Simulation summary

| formula | symmetry | case | theory | remark | ω_max(Γ) [cm⁻¹] | experiment |
|---|---|---|---|---|---|---|
| In3Al2P3As2 | Imm2, #44 | lattice fixed to that of In3Ga2P3As2 | MACE-MPA-0 (machine-learned potential) | without LO-TO splitting | 386 | - |
| ordered Ba0.5Ca0.5Si2 | P-3m1, #164 | - | PET-OMat-S (machine-learned potential) | without LO-TO splitting | 414 | - |
| InAl2P2Sb | Cm | - | PBEsol | without LO-TO splitting | 432 | - |
| ZrNbSb | I4/mmm, #139 | +2% biaxial strain parallel to (100) | PET-MAD-S 1.6 (machine-learned potential) | without LO-TO splitting | 218 | - |
| CaNi2InZn2 | P-3m1, #164 | - | r2SCAN | without LO-TO splitting | 209 | - |
| Cu2MoBr6 | R-3, #148 | -2.4% biaxial strain parallel to (0001) | rVV10 | without LO-TO splitting | 223 | - |
| tetradymite-type Bi2Te2Se | R-3m | - | LDA | without LO-TO splitting | 151 | highest zone-centre phonon = 154.7 cm⁻¹ (4 K, Raman scattering) |
| Au2SnSb | R-3m, #166 | - | PBEsol | without LO-TO splitting | 121 | - |
| Ca2PdRh | Fm-3m | - | HSE06 | without LO-TO splitting | 219 | - |
| SrLa2S2H4 | I4/mmm | - | SevenNet-0 (machine-learned potential) | without LO-TO splitting | 965 | - |
| Al2S3 | C2/m, #12 | lattice fixed to that of Ga2S3 | HSE06+D3(BJ) | without LO-TO splitting | 556 | - |
| HgZn3SSe3 | P3m1, #156 | - | HSE06 | without LO-TO splitting | 311 | - |
| Al2LaInSi | I4mm, #107 | - | PET-OMat-S (machine-learned potential) | doubtful: it relaxed to a cell whose proportions differ from the given one's by over 8%; without LO-TO splitting | 294 | - |
| Cd3Zn2SSe4 | R3m, #160 | - | Stillinger-Weber (force field) | without LO-TO splitting | 369 | - |
| RbSc2Br7 | Cmmm, #65 | - | PET-MAD-S 1.6 (machine-learned potential) | without LO-TO splitting | 204 | - |
| BaSrLa4Mg2O10 | I422 | - | SevenNet-l3i5+D3(BJ) (machine-learned potential) | without LO-TO splitting | 635 | - |
| Ra2YMoO6 | Fm-3m, #225 | -1.5% biaxial strain parallel to (001) | PBEsol | without LO-TO splitting | 781 | - |
| AuMg4 | I4/mmm, #139 | - | HSE06 | doubtful: it relaxed to a cell whose proportions differ from the given one's by over 8%; without LO-TO splitting | 285 | - |
| Co2GaGe | Fm-3m, #225 | +4.5% biaxial strain parallel to (001) | PBEsol | without LO-TO splitting | 224 | - |
| YPd2Sn | Fm-3m | - | HSEsol | without LO-TO splitting | 178 | - |
| RbCd2BO3Br2 | R32 | on the lattice of RbZn2BO3Br2 | PBEsol | without LO-TO splitting | 1303 | - |
| TaO | R-3m, #166 | under 8 GPa | PBEsol | without LO-TO splitting | 367 | - |
| Sr2CdI6 | P-31m, #162 | - | rVV10 | without LO-TO splitting | 138 | - |
| Fr5CuO2Te | P4/mmm, #123 | - | r2SCAN | without LO-TO splitting | 605 | - |